ordered Ge0.3Si0.7 in R3m, no. 160 by PET-OMat-S (machine-learned potential) => G_VRH 56.68 GPa, modulus of elasticity (Hill average) 136.7 GPa, elastic modulus C11 160.5 GPa, elastic modulus C12 40.60 GPa, elastic modulus C13 31.10 GPa, elastic modulus C33 169.5 GPa
ordered HfS0.5Se1.5 in P3m1, no. 156, +2% (0001) biaxial strain by HSE06 hybrid DFT => theoretical bandgap energy 1.21 eV [measured: unstrained HfS0.5Se1.5 (alloy, P-3m1): band gap = 1.35 eV (300 K, optical absorption edge)]
PbCl2, sheet, +1.5% biaxial strain in its plane by PET-OMat-S (machine-learned potential) => strain energy 1.679 meV atom⁻¹, mean normal membrane stress (tension positive) 0.316 N/m
w-BN by DFT (PBEsol) => elastic modulus C33 1052 GPa, elastic modulus C44 333.1 GPa, VRH Poisson's ratio 0.123, hardness (Vickers, empirical estimate) 58.82 GPa, longitudinal wave speed cL in a polycrystal 16.09 km/s, transverse sound velocity vt of the polycrystalline aggregate 10.55 km/s [measured: Knoop hardness = 33.3 GPa (Knoop microhardness), longitudinal speed of sound = 16000 m/s (wurtzite, orientational average, inelastic X-ray scattering), transverse speed of sound = 11450 m/s (wurtzite, orientational average, inelastic X-ray scattering); BN (cubic, F-43m): Poisson's ratio = 0.15]
ordered Si0.5Ge0.5 in P-3m1, no. 164, +1.2% (0001) biaxial strain by rev-vdW-DF2 (remark: doubtful: the gap is so narrow that the bands may be crossed or inverted) => theoretical direct band gap 0.111 eV
Sb2Te3 in R-3m, no. 166, at 4 GPa by PBE+D3 => frequency of the lowest Γ-point optical mode (negative values denote imaginary frequencies) 63.48 cm-1
Cu2VSiO5 in P21, no. 4 by r2SCAN meta-GGA => net magnetic moment μ 0.22 μ_B/atom
wurtzite AlAs in P63mc, no. 186, (0001)-plane biaxial strain: +3%, cell clamped out of plane by DFT (PBE) (remark: without LO-TO splitting) => highest phonon wavenumber at q = 0 (without LO–TO splitting) 331 cm-1 [measured: unstrained AlAs (zinc blende, F-43m): highest zone-centre phonon = 363 cm⁻¹ (Raman)]
hexagonal Rb3Sb by HSE06@PBE => theoretical direct band gap 0.746 eV [measured: Rb3Sb (β, Fm-3m): band gap = 1.0 eV]
CsSnBrI2 perovskite in P4/mmm, +1.5% biaxial strain in the (001) plane by rev-vdW-DF2 (remark: doubtful) => strain energy 2.772 meV atom⁻¹
C54 TiSi2, +2% [001] uniaxial strain by DFT (PBEsol) => DOS within ~0.2 eV of EF 0.380 states/eV per atom, strain energy 6.532 meV atom⁻¹, uniaxial stress (tension positive) 7.681 GPa
beta-Si3N4 in P63/m, no. 176, +3% [11-20] uniaxial strain by GFN1-xTB (tight binding) => average volume per atom 11.5 Å3/atom [measured: unstrained Si3N4 (P63/m): volume = 10.40 Å³/atom (295 K, diffraction)]
GaP in R-3m, no. 166, +2.4% (0001) biaxial strain by DFT (PBEsol) (remark: without LO-TO splitting) => highest phonon wavenumber at q = 0 (without LO–TO splitting) 450 cm-1 [measured: unstrained GaP (zinc blende, F-43m): highest zone-centre phonon = 367 cm⁻¹ (Raman spectroscopy)]
GeC in P63/mmc, at 1 GPa by PBE0 => theoretical direct band gap 1.696 eV
La2Si2O7 in P21/m, no. 11, +1.5% (001) biaxial strain by DFT (PBEsol) => frequency of the lowest Γ-point optical mode (negative values denote imaginary frequencies) 58.67 cm-1, orientationally averaged electronic relative permittivity εr,∞ 3.371, polarization-averaged long-wavelength refractive index 1.836 [measured: unstrained La2Si2O7 (phase not stated): refractive index = 1.762 (at 589 nm, greatest principal value)]
FePdNiPt in P4/mmm, no. 123, +1.2% (001) biaxial strain by DFT (PBEsol) => net magnetic moment μ 1.13 μ_B/atom